Calculated properties

According to GGA-PBEsol, tetragonal Ta-Pd compound TaPd in P4/nmm, tetragonal (ε<sub>biax</sub> = -3% in the (001) plane) has a N(E) within ~0.2 eV of E<sub>F</sub> of 0.543 states/eV per atom, an energy relative to the unstrained structure of 28.57 meV atom⁻¹ and a mean in-plane stress (negative in compression) of -8.766 GPa.
At the HSE level, rhombohedral lanthanum nickel silicide LaNiSi<sub>2</sub> in R-3m, rhombohedral (using the SrNiSi<sub>2</sub> cell parameters) (remark: without LO-TO splitting) shows a maximum zone-center phonon frequency (no LO-TO splitting) of 321 cm-1.
At the LAK level, RbRhO2 in R-3m shows an E<sub>form</sub> of -1.37 eV atom⁻¹.
According to DFT-LDA, InAl2SbAs2 in Cm (remark: doubtful: it includes the strain energy of another functional's geometry) has an E<sub>form</sub> of -0.27 eV atom⁻¹.
At the r²SCAN level, Rb2MgCl2Br2 in I4/mmm shows a lowest zone-center optical phonon frequency (negative if imaginary) of 49.91 cm-1, an average ε<sub>∞</sub> of 2.657, a zero-frequency electronic refractive index (directional average) of 1.630 and a refractive index difference n<sub>e</sub> − n<sub>o</sub> of 0.006.
At the GGA-PBEsol level, AlB2 in P6/mmm (+1% uniaxial strain along [0001]) shows a N(E) within ~0.2 eV of E<sub>F</sub> of 0.127 states/eV per atom, an energy relative to the unstrained structure of 1.176 meV atom⁻¹ and a σ<sub>uniaxial</sub> (tensile > 0) of 3.945 GPa.
At the HSE level, 3C-SiC in F-43m shows a calculated bandgap energy of 2.32 eV. In the lab, it shows a band gap of 2.4 eV (3C, zincblende, 298 K).
At the rev-vdW-DF2 level, orthorhombic scandium molybdenum nitride ScMoN<sub>3</sub> in Ama2, orthorhombic shows a hole effective mass m<sub>h</sub>* harmonically averaged over directions of 0.692 mₑ.
At the PET-OMat-S (machine-learned potential) level, NbMo2 in Cmme shows an E<sub>form</sub> of -0.03 eV atom⁻¹.
At the HSE level, rhombohedral SrZnC<sub>2</sub>O<sub>6</sub> in R-3, rhombohedral (+1.5% (10-10) biaxial strain, out-of-plane dimension fixed) shows a calculated min. direct gap of 6.612 eV, an energy relative to the unstrained structure of 3.093 meV atom⁻¹ and a mean in-plane stress (negative in compression) of 2.712 GPa.
At the HSE level, Mg2TeSe in P4/nmm (4 + 4 superlattice) shows a calculated bandgap energy of 1.41 eV.
At the OFR2 level, orthorhombic Ca-Au-Cu compound Ca<sub>2</sub>AuCu in Amm2, orthorhombic shows a N(E) within ~0.2 eV of E<sub>F</sub> of 0.540 states/eV per atom and an average electron speed at the Fermi level of 5.177 10⁵ m/s.
According to GGA-PBEsol, LaPdGeO in P4/nmm has a N(E) within ~0.2 eV of E<sub>F</sub> of 0.306 states/eV per atom.
At the optPBE-vdW level, LiBGeO4 in I-4 shows a V/N of 10.3 Å³ per atom. When it is measured, the volume is 9.99 Å³/atom (diffraction).
At the r²SCAN level, tetragonal rubidium sodium cadmium phosphide RbNaCd<sub>2</sub>P<sub>2</sub> in P4mm, tetragonal (remark: doubtful) shows an average ε<sub>∞</sub> of 8.113 and a zero-frequency electronic refractive index (directional average) of 2.848.
At the r²SCAN level, wurtzite ZnO in P63mc (-0.5% uniaxial strain along [1-100]) shows a unit cell dimension a of 3.225 angstrom, a c-axis length of 5.218 angstrom, a theoretical density of 5.729 g/cc, an average nearest-neighbor distance of 1.969 angstrom, a d<sub>min</sub>(Zn–first shell) of 1.969 angstrom and a first-shell Zn bond distance (max.) of 1.977 angstrom. In experiments on unstrained ZnO (wurtzite, P63mc), a = 3.25, c = 5.213 Å (298 K). In experiments on unstrained ZnO (zincite, P63mc), the density is 5.68 g/cm³ (from specific gravity).